With r2SCAN+U, we obtain for La3CeO4Cl4 (space group Pmm2) a volume of 20 Å³/atom.
With DFT (r2SCAN), we obtain for HgRu2Lu3 (space group P4/mmm) a volume of 20 Å³/atom.
Calculations on Sn2PdTi8 (space group C2/m) with DFT (r2SCAN) yield a volume of 18 Å³/atom.
Calculations on double perovskite BiLuSr2O6 with DFT (r2SCAN) yield a volume of 15 Å³/atom.
With DFT (r2SCAN), we obtain for Cu4Sr5 (space group P6_3/mcm) a volume of 31 Å³/atom.
Calculations on TaCu2AgS4 (space group I-42m) with DFT (r2SCAN) yield a volume of 20 Å³/atom.
With DFT (r2SCAN), we obtain for NpOF (space group Pmmn) a volume of 15 Å³/atom.
With DFT (r2SCAN), we obtain for K3Ag4F12 (space group Im-3) a volume of 16 Å³/atom.
Calculations on TcOs (space group P-6m2) with DFT (r2SCAN) yield a volume of 14 Å³/atom.
With r2SCAN+rVV10, we obtain for PuBi2Tl3Te6 (space group C2/m) a volume of 35 Å³/atom.
With DFT (r2SCAN), we obtain for SnAu6Mg2 (space group C2/m) a volume of 18 Å³/atom.
With r2SCAN+rVV10, we obtain for PbCs4O4 (space group P2_1/c) a volume of 26 Å³/atom. When it is measured, the volume is 26.64 Å³/atom (diffraction).
With DFT (r2SCAN), we obtain for AlYS3 (space group Pnma) a volume of 19 Å³/atom.
With r2SCAN+rVV10, we obtain for La3SiTe2 (space group Fddd) a volume of 33 Å³/atom.
With r2SCAN+rVV10, we obtain for rock-salt terbium bismuthide a volume of 31 Å³/atom. Measurements on it find a volume of 30.96 Å³/atom (diffraction).
Calculations on VTa2F12 (space group P-1) with r2SCAN+U+rVV10 yield a volume of 13 Å³/atom.
Calculations on dicobalt phosphide (Co2P) (space group Pm) with DFT (r2SCAN) yield a volume of 11 Å³/atom. In experiments on Co2P (Pnma), the volume is 10.92 Å³/atom (diffraction).
With DFT (r2SCAN), we obtain for Zn2PdTi3 (space group P4mm) a volume of 15 Å³/atom.
With DFT (r2SCAN), we obtain for InPd9Zr2 (space group P4/mmm) a volume of 16 Å³/atom.
Calculations on Na3H5S4O16 (space group P1) with DFT (r2SCAN) yield a volume of 11 Å³/atom.
Calculations on Na4Si2S5 (space group P-1) with DFT (r2SCAN) yield a volume of 21 Å³/atom.
Calculations on Pb2GaSe2O6BrF2 (space group P2_1) with DFT (r2SCAN) yield a volume of 16 Å³/atom.
Calculations on RbCm2F8 (space group C2/m) with DFT (r2SCAN) yield a volume of 15 Å³/atom.
With DFT (r2SCAN), we obtain for RbSbC2O6 (space group C2/c) a volume of 16 Å³/atom.
Calculations on IrBrF2 (space group C2/m) with r2SCAN+rVV10 yield a volume of 17 Å³/atom.
With DFT (r2SCAN), we obtain for Pd8AsP2 (space group Cm) a volume of 15 Å³/atom.
Calculations on PbLiCs2Br5 (space group Cmc2_1) with r2SCAN+rVV10 yield a volume of 37 Å³/atom.
Calculations on Al7Cu2Y2Ce (space group R-3m) with DFT (r2SCAN) yield a volume of 19 Å³/atom.
With DFT (r2SCAN), we obtain for ZrPtCuAl (space group F-43m) a volume of 16 Å³/atom.
Calculations on Rh2Ni6Cr3 (space group P-1) with DFT (r2SCAN) yield a volume of 12 Å³/atom.
Calculations on RhEuSr3O6 (space group R-3c) with DFT (r2SCAN) yield a volume of 14 Å³/atom.
With DFT (r2SCAN), we obtain for Fe6Ga2B (space group P-62m) a volume of 12 Å³/atom.